Calculated properties

With GGA-PBEsol, we obtain for cobalt(II,III) oxide in I41/amd a maximum site-projected spin moment of 2.278 μB. In experiments on Co3O4 (Fd-3m), the ordered moment is 3.25 μB (for Co, 4.2 K, Co2+ site).

With GGA-PBEsol, we obtain for a neutral aluminum vacancy defect (Vac_Al) (next to 3 As and 1 P) in ordered AlP0.5As0.5 in R3m (52-atom supercell) a maximum site-projected spin moment of 0.107 μB.

With rev-vdW-DF2, we obtain for a two-dimensional structure of MnBi2Te4 in R-3m (1-layer) a maximum site-projected spin moment of 4.162 μB.

Calculations on the (0001) surface of corundum V2O3 in R-3c (4.7 Å film) with GGA-PBEsol (remark: doubtful) yield a maximum site-projected spin moment of 1.887 μB.

With GGA-PBE, we obtain for CrVO3 in R32 a maximum site-projected spin moment of 2.186 μB.

With GGA-PBE, we obtain for a neutral tantalum vacancy defect (Vac_Ta) in M'-yttrium tantalate (24-atom supercell) (remark: doubtful) a maximum site-projected spin moment of 0.961 μB.

Calculations on a sodium iron trifluoride(110) slab in Cmcm (t_film = 9.0 Å) with r²SCAN+rVV10 (remark: doubtful: differences from other cells or methods may come from unequal k-meshes, smearings or other settings) yield a maximum site-projected spin moment of 3.471 μB.

With r²SCAN+rVV10, we obtain for a two-dimensional structure of NiClI in R3m (2L) a maximum site-projected spin moment of 1.458 μB.

Calculations on H4MnO2Br2 in C2/m with TPSS yield a maximum site-projected spin moment of 4.466 μB.

Calculations on a two-dimensional structure of CrSiTeS2 with rSCAN (remark: not the ground state) yield a maximum site-projected spin moment of 3.145 μB.

With BLYP, we obtain for PtCoCu6 in P4/mmm a maximum site-projected spin moment of 1.416 μB.

With PBE+D3(BJ), we obtain for NiBr2 in R-3m a maximum site-projected spin moment of 1.367 μB. As measured, it has an ordered moment of 2 μB (CdCl2 type, for Ni).

Calculations on Cr substituting for Ge (4-fold site) in Sn3Ge3N8 in R-3m (1 in 6) with GGA-PBEsol yield a maximum site-projected spin moment of 1.753 μB.

Calculations on a sheet of CoC2N2S2 in C2/m (3 layers) with r²SCANh yield a maximum site-projected spin moment of 2.357 μB.

With GGA-PBEsol, we obtain for strontium copper tungstate in I4/m a maximum site-projected spin moment of 0.500 μB. As measured, Sr2CuWO6 (I4/m) has an ordered moment of 0.57 μB (for Cu, 3 K, high-flux neutron powder diffraction).

With r²SCAN, we obtain for a VNbO4(100) slab in I-4m2 (t_film = 7.8 Å) a maximum site-projected spin moment of 1.832 μB.